DFT results

Pb4 S1 Te3 (C2/m, #12), +0.75% strain applied along the [010] axis by GGA-PBEsol (remark: without LO-TO splitting) -> highest zone-center phonon 157 cm-1
K2 Pb1 Sb2 (Ibam, #72) by HSE -> formation energy -0.30 eV/atom
Ba2 Nb1 O6 Zr1 (Fm-3m, #225) by HSEsol -> calculated band gap 0.00 eV
S1 Sc2 (P4/nmm, #129), biaxial ε∥ = +1.5%, (100) plane by optB88-vdW -> density of states within about 0.2 eV of the Fermi level 0.839 states/eV per atom
N1 Zr2 (P-31m, #162) by r²SCAN -> density of states within about 0.2 eV of the Fermi level 0.800 states/eV per atom
Sr1 Y1 Zn2 (Fm-3m, #225) by LDA -> calculated band gap 0.00 eV
Rb1 Te3 V1 (C2221, #20), at the lattice parameters of CsVTe3 by r²SCAN -> lowest optical phonon at the zone centre (negative if imaginary) 19.28 cm⁻¹
Ag1 S1 Se1 Tl1 (I212121, #24) by CAM-B3LYP -> calculated smallest direct gap 2.439 eV
AlZr3 (Pmm2) by MS1 -> volume 21.4 Å³/atom [experimental value: AlZr3 (Pm-3m): volume 21.18 Å³/atom (diffraction)]
Ba3 Li2 Zn1 (P4/mmm, #123) by GGA-PBEsol -> volume 37.2 Å³/atom
Ni3 Ru1 Si8 (Pm-3m, #221), +2.4% biaxial (001) strain at constant perpendicular cell length by GFN1-xTB (tight binding) -> energy relative to the unstrained cell 11.74 meV/atom, mean in-plane stress, positive in tension 4.612 GPa
Sc1 Ti1 W4 (F-43m, #216) by PET-OMAD-S (machine-learned potential) -> longitudinal speed of sound in a polycrystal 4.882 km/s, transverse speed of sound in a polycrystal 2.506 km/s, elastic Debye temperature 322.2 K